Simulation summary

Task: estimate the DFT-r2SCAN result for Sm2Ti2O7 [Fd-3m].
Answer: B_0 202 GPa
Experiment gives Sm2Ti2O7 (Fd-3m) a bulk modulus of 185.4 GPa (pyrochlore, single crystal, single-crystal high-pressure XRD).